compound	space group	method	volume [Å³/atom]	lab value
silver(I) sulfide (Ag2S)	P2_12_12_1, no. 19	HSE	19	Ag2S (P21/c): volume 17.97 Å³/atom (diffraction)